Computed values

According to DFT (r2SCAN), La$_3$Pd$_3$GaP$_2$ (P6$_3$/mmc) has a density of 7.30 g/cm³, a cohesive energy of 4.97 eV/atom and a states at Fermi level of 0.39 per eV per atom. According to hybrid DFT (HSE06), Cu2BeS2 (I-42d) has a calculated band gap of 2.17 eV. At the r2SCAN+U level, TaMo2O6 (Pc) shows a net moment of 0.00 μB per atom. According to DFT (r2SCAN), EuPt5H3 (P6mm) (remark: the magnetic order is undecided) has a largest atomic moment of 6.70 μB, a magnetisation of 0.00 T, a size of the spin polarisation at Fermi level of 0.0 % and a lead of parallel spins over the best other order of -3 meV per magnetic atom. At the DFT-PBE level, BaMgF$_4$ (Cmc2$_1$) shows a net moment of 0.00 μB per atom. At the DFT (r2SCAN) level, Be2Ga2Te4Se (C2) shows a net moment of 0.00 μB per atom. According to DFT (r2SCAN), VCoGe (Pnma) has an energy of formation of -0.27 eV per atom. At the DFT (r2SCAN) level, ScPt$_2$Cd (Fm-3m) shows a volume of 17.3 Å³ per atom. At the DFT (r2SCAN) level, In(OH)$_3$ (Cc) shows a volume of 8.7 Å³ per atom. At the r2SCAN+rVV10 level, ordered Cs$_{1.5}$Na$_{0.5}$Pb$_4$O$_9$ (P6$_3$/mmc) shows an energy of formation of -1.16 eV per atom. Experimentally, KLiTe (P4/nmm) has a volume of 30.12 Å³/atom (diffraction). At the AFQMC on the volume (with the RPA's size correction and r2SCAN+rVV10's curve) level, KLiTe (P4/nmm) shows a volume by AFQMC of 29.42 Å³ per atom and a bulk modulus by AFQMC of 23 GPa. At the DFT (r2SCAN) level, Zn$_2$B$_2$O$_5$ (C2/c) shows a density of 3.79 g/cm³ and a cohesive energy of 5.44 eV/atom.